Computed values

We ran r²SCAN on SrLaZnRuO$_{6}$ in P2$_{1}$, monoclinic and found that its volume is 12.4 A^3/atom. We ran r2SCAN+DMFT at 600 K with J = 1.25 eV and a fixed double counting, paramagnetic on Co$_{21}$Sn$_{2}$B$_{6}$ in Fm$\bar{3}$m, cubic (j: 1.25, double counting: fixed, bands: r2scan, kelvin: 600) and found that its DMFT-calculated electronic gap of the paramagnet is 0.0 eV, its max. long-lived local moment m$_{z}$ (DMFT, PM phase) is 0.94 μB and its maximum instantaneous local moment along a single axis (DMFT) is 1.74 μB. Experimentally, Pb3GeO5 (P21) has a volume of 16.69 Å³/atom (diffraction). We ran r2SCANh on Pb$_{3}$GeO$_{5}$ in P2$_{1}$, monoclinic and found that its volume is 17.2 A^3/atom. When the (110) facet of Mg$_{2}$ZnSe$_{2}$S in Cmc2$_{1}$, orthorhombic is calculated with r²SCAN, the surface energy is 0.48 J/m^2. We ran r²SCAN on Fe$_{8}$Co$_{2}$Ge in C2/m, monoclinic and found that its max. atomic moment is 2.86 μB, its volume magnetization μ$_{0M}$ is 2.24 T, its Fermi-level spin polarization magnitude is 35 % and its E(lowest non-FM order) − E(FM) is 62 meV per magnetic atom. When Cd$_{2}$Ge$_{2}$Sb$_{3}$P in C2, monoclinic is calculated with HSE06, the computed energy gap is 0.44 eV. We ran DFT (r2SCAN) on NiMnF$_{6}$ in R$\bar{3}$, rhombohedral (start: r²SCAN) and found that its r2SCAN mean-field band gap underlying one-shot GW is 1.94 eV. When CuGa$_{2}$AsS$_{2}$ in I$\bar{4}$m2, tetragonal is calculated with r2SCAN+rVV10, the incompressibility is 83 GPa. When TiV$_{3}$O$_{9}$ in Cc, monoclinic is calculated with r2SCAN+U, the modulus of rigidity (G) is 29 GPa and the Young's modulus (Y) is 71 GPa. When Li4P2O7 in P-1 is calculated with r²SCAN, the density is 2.37 g/cc, the energy relative to the most stable decomposition products is -4 meV atom⁻¹ and the cohesive energy is 5.08 eV atom⁻¹. We ran r2SCAN+rVV10 on LaBi$_{5}$O$_{9}$ in Cm, monoclinic and found that its formation enthalpy is -1.69 eV atom⁻¹. We ran diffusion Monte Carlo on cohesion (with LDA's fixed nodes, against r2SCAN) on orthorhombic MgSiN$_{2}$ and found that its DMC correction to E$_{coh}$ is -0.01 eV atom⁻¹.